Calculations on GeS2 in I-42d (+2.4% uniaxial strain along [110], other dimensions held) with DFT (PBEsol) (remark: without LO-TO splitting) yield an ω_max(Γ) of 393 cm^-1.
Calculations on Sn2PbSi in I-42d (-1% uniaxial strain along [110]) with MACE-MPA-0 (machine-learned potential) (remark: without LO-TO splitting) yield an ω_max(Γ) of 244 cm^-1.
Calculations on Ba4Pt2ZnCuSb4 in Imm2 (-1% uniaxial strain along [001]) with PET-OMat-S (machine-learned potential) (remark: without LO-TO splitting) yield an ω_max(Γ) of 176 cm^-1.
With DFT (PBEsol), we obtain for KRhF6 in R-3 (remark: without LO-TO splitting) an ω_max(Γ) of 632 cm^-1.
Calculations on Ba3SSe2 in P-3m1 with DFT (PBEsol) (remark: without LO-TO splitting) yield an ω_max(Γ) of 205 cm^-1.
With SevenNet-l3i5 (machine-learned potential), we obtain for Pt2NiAl3 in R3m (+1% biaxial strain in the (11-20) plane) (remark: without LO-TO splitting) an ω_max(Γ) of 298 cm^-1.
Calculations on Sr3CaN2Br2 in R-3m with r2SCAN meta-GGA (remark: without LO-TO splitting) yield an ω_max(Γ) of 413 cm^-1.
With DFT-LDA, we obtain for TiS in P-6m2 (+2.25% shear strain between [1-100] and [0001]) (remark: without LO-TO splitting) an ω_max(Γ) of 405 cm^-1.
Calculations on YAl2B2N5 in Imm2 with r2SCAN meta-GGA (remark: without LO-TO splitting) yield an ω_max(Γ) of 924 cm^-1.
Calculations on Sc3As2S in Immm (-2% biaxial strain in the (100) plane) with HSE06 hybrid DFT (remark: without LO-TO splitting) yield an ω_max(Γ) of 313 cm^-1.
With HSE06 hybrid DFT, we obtain for MoAl in Cmcm (remark: without LO-TO splitting) an ω_max(Γ) of 408 cm^-1.
With r2SCAN meta-GGA, we obtain for cotunnite HfO2 in Pnma (+2.4% biaxial strain in the (001) plane) (remark: without LO-TO splitting) an ω_max(Γ) of 697 cm^-1. Measurements on unstrained HfO2 (monoclinic, P21/c) find a highest zone-centre phonon of 774 cm⁻¹ (highest Raman-active mode, Raman spectroscopy).
With HSE06 hybrid DFT, we obtain for Cd4Pb2Se3STe2 in C2 (remark: without LO-TO splitting) an ω_max(Γ) of 246 cm^-1.
Calculations on alpha-AgGaO2 (+4.5% shear strain between [11-20] and [0001]) with PET-OMAD-S+D3(BJ) (machine-learned potential) (remark: without LO-TO splitting) yield an ω_max(Γ) of 657 cm^-1. In experiments on unstrained AgGaO2 (3-layer polytype, R-3m), the highest zone-centre phonon is 674 cm⁻¹ (powder, Raman).
Calculations on In3GaP3Sb in R3m (+3% uniaxial strain along [1-100], other dimensions held) with r2SCAN meta-GGA (remark: without LO-TO splitting) yield an ω_max(Γ) of 343 cm^-1.
With HSE06 hybrid DFT, we obtain for Pd8B3C in P422 (remark: without LO-TO splitting) an ω_max(Γ) of 407 cm^-1.
With DFT (PBEsol), we obtain for Ag2CdSnS2Se2 in Fmm2 (remark: without LO-TO splitting) an ω_max(Γ) of 308 cm^-1.
Calculations on ZrCu2Ni2Ga in Imm2 (+1% biaxial strain in the (001) plane, other dimensions held) with r2SCAN meta-GGA (remark: without LO-TO splitting) yield an ω_max(Γ) of 352 cm^-1.
Calculations on W2HfSi2C5 in P3m1 with r2SCAN meta-GGA (remark: without LO-TO splitting) yield an ω_max(Γ) of 837 cm^-1.
Calculations on CaZrSi2O7 in C2 with DFT (PBEsol) (remark: without LO-TO splitting) yield an ω_max(Γ) of 1017 cm^-1.
Calculations on Ba2Au in Cmce with HSE06 hybrid DFT (remark: without LO-TO splitting) yield an ω_max(Γ) of 83 cm^-1.
With r2SCAN meta-GGA, we obtain for TaCrSiC3 in P3m1 (remark: without LO-TO splitting) an ω_max(Γ) of 732 cm^-1.
With r2SCAN+D3(BJ), we obtain for SiBiSe3 in R-3 (remark: without LO-TO splitting) an ω_max(Γ) of 541 cm^-1.
With DFT (PBEsol), we obtain for PtNiSi in F-43m (remark: without LO-TO splitting) an ω_max(Γ) of 374 cm^-1.